First-principles data

Na₃AsSe₄ [P-42₁c] / DFT (PBEsol) / electron effective mass: 0.48 m_e
HfPtS4 [P2/m], -1.2% biaxial strain in the (100) plane / DFT (PBE) / calculated smallest direct gap: 0.920 eV
AgLiF₂ [I-42d] / DFT (PBEsol) / formation energy: -1.87 eV/atom
BiSb₃Se₂Te₄, ultrathin sheet, biaxial strain ε_∥ = +1% / PBE+D3(BJ) / calculated band gap: 0.59 eV
FePO4 [Cmcm], +2% biaxial strain in the (001) plane, other dimensions held / DFT (PBE) / largest spin moment on one atom: 3.995 μB / energy relative to the unstrained cell: 6.486 meV/atom / mean in-plane stress, positive in tension: 4.923 GPa [experiment: FePO4 (Pnma): ordered moment = 4.15 μB (for Fe, at 2 K, by neutron diffraction, on a powder)]
RbO [P6₃/mmc] / WC / volume: 20.5 Å³/atom
AlScTi₂O₆ [P4/mmm] / DFT (PBE) / magnetic moment: 0.20 μB/atom
ordered Hf₀.₂₅Ti₀.₇₅Si₀.₅Ge₀.₅ [Pm], (001)-plane biaxial strain: -0.75% / DFT (PBEsol) / volume: 15.5 Å³/atom
Hg₂AsI [R3m] / PET-MAD-S 1.6 (machine-learned potential) / volume: 34.3 Å³/atom
ordered Rb₀.₅K₀.₅Br₀.₅I₀.₅ [P4/mmm], (001)-plane biaxial strain: +3.6% / DFT (PBE) / electron effective mass: 0.38 m_e
Al₂CS [R-3m], +0.5% uniaxial strain parallel to [1-100] / DFT (PBE) / lattice constant a: 3.217 Å / lattice constant c: 16.47 Å / density: 3.318 g/cm³ / mean distance to the nearest neighbour: 2.220 Å / shortest distance from Al to its first shell of neighbours: 2.119 Å / longest distance from Al to its first shell of neighbours: 2.130 Å
TaVO₄ [Cmmm], at 20 gigapascals / DFT (PBEsol) / density of states within about 0.2 eV of the Fermi level: 0.544 states/eV per atom / spin polarisation near the Fermi level: 85.63 % / largest spin moment on one atom: 1.552 μB
Ge₂BiSb₃Te₈ [Cm], -1.5% uniaxial strain parallel to [010] / DFT (r2SCAN) (remark: doubtful: so small a gap may close between the k-points) / calculated band gap: 0.08 eV
InGa4AlN6 [Cm], +1% biaxial strain in the (010) plane / PET-OMat-S (machine-learned potential) / volume: 12.4 Å³/atom
h-MgO, +1.5% uniaxial strain parallel to [0001] / DFT (PBE) / lattice constant a: 3.504 Å / lattice constant c: 4.294 Å / density: 2.932 g/cm³ / mean distance to the nearest neighbour: 2.023 Å / shortest distance from Mg to its first shell of neighbours: 2.023 Å / longest distance from Mg to its first shell of neighbours: 2.147 Å [experiment: unstrained MgO (Fm-3m): density = 3.58 g/cm³ (Irtran 5)]
HfAl₂BaO₆ [I-42m] / mBJ / hole mass (harmonic mean over directions): 1.240 m_e